{"compound": "rhombohedral AsBInSb", "space_group": "R3m, rhombohedral", "method": "r²SCAN", "calculated smallest direct gap [eV]": 0.261}
{"compound": "orthorhombic NiSiTi", "space_group": "Pnma, orthorhombic", "method": "DFT-LDA", "density of states within about 0.4 eV of the Fermi level [states/eV per atom]": 0.503}
{"compound": "monoclinic ordered Si0.5Ge0.5", "space_group": "P2_1/m, monoclinic", "method": "r²SCAN", "lowest optical phonon at the zone centre (negative if imaginary) [cm⁻¹]": 89.54}
{"compound": "C15 Al2Sc", "space_group": "Fd-3m, cubic", "method": "GGA-PBE", "remark": "without LO-TO splitting", "highest zone-center phonon [cm⁻¹]": 460}
{"compound": "monoclinic CoFe4Ni", "space_group": "Pm, monoclinic", "system": "under +6.75% shear between [100] and [010]", "method": "GGA-PBEsol", "mean distance to the nearest neighbour [Å]": 2.382, "shortest distance from Ni to its first shell of neighbours [Å]": 2.403, "longest distance from Ni to its first shell of neighbours [Å]": 2.904}
{"compound": "cubic HfPtSi", "space_group": "F-43m, cubic", "method": "GW (G₀W₀@PBE)", "calculated band gap [eV]": 1.6}
{"compound": "trigonal Al4SSe2Te", "space_group": "P3m1, trigonal", "method": "MACE-MPA-0+D3(BJ) (machine-learned potential)", "shear modulus (Hill average) [GPa]": 12.79, "Young's modulus (Hill average) [GPa]": 32.86, "elastic constant C11 [GPa]": 61.88, "elastic constant C12 [GPa]": 21.41, "elastic constant C13 [GPa]": 13.87, "elastic constant C33 [GPa]": 27.72}
{"compound": "Fe9CoPtPd", "space_group": "Pm", "method": "DFT-LDA", "remark": "doubtful: it includes the strain energy of another functional's geometry", "formation energy [eV per atom]": 0.1}
{"compound": "CdCuCl4", "space_group": "I-4", "method": "GGA-PBEsol", "largest spin moment on one atom [μB]": 0.496}
{"compound": "Se4SnZr", "system": "nanosheet", "method": "GGA-PBEsol", "work function [eV]": 5.8}
{"compound": "trigonal ordered Sn0.25Si0.75", "space_group": "P-3m1, trigonal", "method": "GGA-PBEsol", "volume [Å³ per atom]": 23}
{"compound": "Y2GeSiO7", "space_group": "Cm", "system": "+3% uniaxial strain along [001]", "method": "HSE06@PBE", "calculated band gap [eV]": 6.3}
{"compound": "cubic CuW", "space_group": "Pm-3m, cubic", "method": "EAM (force field)", "energy relative to the CuPt type structure [meV/atom]": -123.1}
{"compound": "trigonal MoS3SeTa", "space_group": "P3m1, trigonal", "system": "(0001) in-plane biaxial strain of -0.8%", "method": "DFT-LDA", "density of states within about 0.2 eV of the Fermi level [states/eV per atom]": 0.408}
{"compound": "trigonal selenium (Se)", "space_group": "P3_121, trigonal", "system": "under biaxial strain of +2.4% in the (0001) plane, other dimensions fixed", "method": "PBE+D3(BJ)", "lowest optical phonon at the zone centre (negative if imaginary) [cm⁻¹]": 117.7}
{"compound": "monoclinic zinc tantalate (ZnTa2O6)", "space_group": "C2/m, monoclinic", "system": "under 20 GPa", "method": "GW (G₀W₀@PBEsol)", "calculated smallest direct gap [eV]": 5.198, "measured": "ZnTa2O6 (Pbcn) at ambient pressure: band gap = 4.36 eV"}
{"compound": "monoclinic N4NbRu2V", "space_group": "Cm, monoclinic", "method": "rev-vdW-DF2", "density of states within about 0.2 eV of the Fermi level [states/eV per atom]": 0.523}
{"compound": "lonsdaleite silicon", "system": "(0001) in-plane biaxial strain of -1.5%", "method": "r²SCAN", "energy relative to the unstrained cell [meV/atom]": 7.086, "mean in-plane stress, positive in tension [GPa]": -3.813}
{"compound": "hexagonal GeNiPd", "space_group": "P6_3/mmc, hexagonal", "method": "DFT-LDA", "density of states within about 0.2 eV of the Fermi level [states/eV per atom]": 0.589}
{"compound": "wurtzite aluminum antimonide", "method": "r²SCAN", "shear modulus (Hill average) [GPa]": 31.74, "Young's modulus (Hill average) [GPa]": 80.04, "elastic constant C11 [GPa]": 102.6, "elastic constant C12 [GPa]": 37.31, "elastic constant C13 [GPa]": 25.80, "measured": "AlSb (F-43m): shear modulus = 33 GPa (polycrystal, 298 K), Young's modulus = 83 GPa (polycrystal, 298 K)"}
{"compound": "cubic ordered Ge0.5Sn2.5N4", "space_group": "F-43m, cubic", "system": "-1.5% uniaxial strain parallel to [001]", "method": "r²SCAN", "electron effective mass [electron masses]": 0.13}
{"compound": "Sr2CuWO6", "space_group": "I4/m", "system": "-3% uniaxial strain along [100]", "method": "SevenNet-0 (machine-learned potential)", "volume [Å³ per atom]": 13, "measured": "unstrained Sr2CuWO6 (I4/m): volume = 12.40 Å³/atom (diffraction)"}
{"compound": "corundum-type indium sesquioxide", "method": "HSE06@PBE", "calculated smallest direct gap [eV]": 2.651, "measured": "In2O3 (cubic bixbyite, Ia-3): optical gap = 3.75 eV"}
{"compound": "tetragonal Fe2Ni5Pt", "space_group": "P4/mmm, tetragonal", "system": "+1% uniaxial strain parallel to [001]", "method": "GGA-PBE", "magnetic moment [μB per atom]": 1.2}